We ran PBEsol on a sheet of BiSbTe3 (+1% biaxial strain in its plane) and found that its electron affinity (EA) is 4.57 eV.
When orthorhombic TaSiCSn [Pmm2] (-1.5% uniaxial strain along [001]) is calculated with r²SCAN, the DOS near E_F (about ±0.2 eV) is 0.599 states/eV per atom.
We ran MACE-MPA-0 (machine-learned potential) on monoclinic Ru-Ir-Co compound RuIr2Co [C2/m] and found that its V/N is 13.6 Å³/atom.
We ran HSE03 on tetragonal Ti4LaSr2NaO12 [P-42m] (+0.8% biaxial strain in the (001) plane) and found that its calculated band-gap energy is 3.03 eV.
When hexagonal WTi2ReS8 (tungsten titanium rhenium sulfide) [P-6m2] is calculated with PBE+D3(BJ), the formation enthalpy is -0.99 eV atom⁻¹.
When NbRu [R-3m] is calculated with r²SCAN, the V/N is 15.8 Å³/atom. Experiment gives NbRu (P4/mmm) a volume of 15.88 Å³/atom (diffraction).
We ran SevenNet-0+D3(BJ) (machine-learned potential) on monoclinic Mg2Zn3CdO6 (magnesium zinc cadmium oxide) [Cm] (+3% uniaxial strain along [010], other dimensions held) and found that its E_strained − E_unstrained is 6.098 meV atom⁻¹ and its uniaxial normal stress (compression negative) is 5.031 GPa.
When orthorhombic NiPtGeSi [Pmc21] (+1.5% shear strain between [001] and [100]) is calculated with PBEsol, the DOS near E_F (about ±0.2 eV) is 0.255 states/eV per atom, the E_strained − E_unstrained is 0.914 meV atom⁻¹ and the τ_shear is 1.406 GPa.